Calculated properties

At the DFT-HSE06 level, calcium ferrite-type NaMn₂O₄ shows a calculated E_gap of 1.99 eV.
According to DFT-HSE06, cubic Pd1 S1 Sn1 [P2₁3, no. 198] has a calculated E_gap of 0.35 eV.
According to DFT-HSE06, CuMgInTe3 [I-42d] has a calculated E_gap of 1.49 eV.
At the DFT-HSE06 level, cubic sodium aluminate [Fd-3m, no. 227] shows a calculated E_gap of 2.87 eV.
According to DFT-r2SCAN, Li6ZnO4 [P42/nmc] has a calculated E_gap of 4.31 eV.
Experimentally, Mg2GeO4 (spinel, Fd-3m) has an optical gap of 5.1 eV (film, spectroscopic ellipsometry). At the DFT-HSE06 level, Mg2GeO4 [Fd-3m] shows a calculated E_gap of 5.22 eV.
According to an optimally tuned hybrid with spin-orbit coupling, spinel cadmium aluminate [Fd-3m, no. 227] has a calculated E_gap of 5.70 eV.
According to DFT-HSE06, orthorhombic K2 P2 S6 [Immm, no. 71] has a calculated E_gap of 2.72 eV.
At the DFT-HSE06 level, tetragonal Ag1 Cu1 Ge1 Te4 Zn1 [I-4, no. 82] shows a calculated E_gap of 0.94 eV.
According to DFT-HSE06, orthorhombic Al1 La2 Te1 [Cmcm, no. 63] has a calculated E_gap of 0.00 eV.
In the lab, Ag2MnSnS4 (monoclinic) shows a band gap of 2.0 eV. At the DFT-HSE06 level, wurtz-stannite Ag₂MnSnS₄ shows a calculated E_gap of 1.71 eV.
At the DFT-HSE06 level, tetragonal Ag2 Cd1 Ge1 Te4 [I-4, no. 82] shows a calculated E_gap of 0.82 eV.
At the an optimally tuned hybrid with spin-orbit coupling level, orthorhombic Ba1 F5 Ga1 [P2₁2₁2₁, no. 19] shows a calculated E_gap of 11.49 eV.
According to DFT-HSE06, trigonal Br2 H1 N3 Sr6 [P-3m1, no. 164] has a calculated E_gap of 2.91 eV.
According to DFT-HSE06, YIn3Se6 [R3] has a calculated E_gap of 1.07 eV.
At the DFT-HSE06 level, orthorhombic ordered ZnSn₀.₅Si₀.₅N₂ [Pmn2₁, no. 31] shows a calculated E_gap of 2.59 eV.
According to DFT-r2SCAN, thortveitite-type Sc2Ge2O7 [C2/m] has a calculated E_gap of 5.06 eV.
Experiment gives Cu1 Ga1 S1 Se1 (I-42d) an optical gap of 1.92 eV (absorption). At the DFT-HSE06 level, orthorhombic Cu1 Ga1 S1 Se1 [I2₁2₁2₁, no. 24] shows a calculated E_gap of 1.74 eV.
At the r2SCAN+U level, orthorhombic Cu3 In1 O6 [Cmmm, no. 65] shows a calculated E_gap of 0.68 eV.
According to r2SCAN+rVV10, trigonal Mg2 Ra1 Sb2 [P-3m1, no. 164] has a calculated E_gap of 1.21 eV.
According to DFT-r2SCAN, tetragonal Ga3 Ta5 [I4/mcm, no. 140] has a calculated E_gap of 0.00 eV.
At the DFT-r2SCAN level, orthorhombic O10 Sn3 Ti2 [Cmm2, no. 35] shows a calculated E_gap of 2.34 eV.
According to DFT-HSE06, tetragonal Ge1 O4 Ti1 [P-42₁m, no. 113] has a calculated E_gap of 3.26 eV.
At the DFT-r2SCAN level, Na8As2Te [Immm] shows a calculated E_gap of 0.85 eV.
At the DFT-HSE06 level, orthorhombic manganese uranate [Cmmm, no. 65] shows a calculated E_gap of 2.31 eV.
Experimentally, Sr2MgWO6 (I4/m) has a band gap of 3.6 eV (powder, diffuse reflectance). At the DFT-HSE06 level, tetragonal strontium magnesium tungstate shows a calculated E_gap of 4.48 eV.
According to DFT-HSE06, Si(PO4)(OH) [P21/c] has a calculated E_gap of 8.01 eV.
At the DFT-HSE06 level, orthorhombic Ba1 Ca1 Si1 [Pnma, no. 62] shows a calculated E_gap of 0.64 eV.
As measured, SnSe (Pnma) has a band gap of 0.88 eV (polycrystal, 95% dense, UV-Vis-NIR reflectance). At the DFT-HSE06 level, β-tin selenide shows a calculated E_gap of 0.48 eV.
According to DFT-HSE06, Ruddlesden-Popper Ba2SnO4 [I4/mmm] has a calculated E_gap of 4.46 eV.
According to DFT-r2SCAN, monoclinic B2 Fe1 Mn1 [P2₁/m, no. 11] has a calculated E_gap of 0.00 eV.
At the DFT-r2SCAN level, tetragonal Al8 Ca3 Sc1 [P-4m2, no. 115] shows a calculated E_gap of 0.00 eV.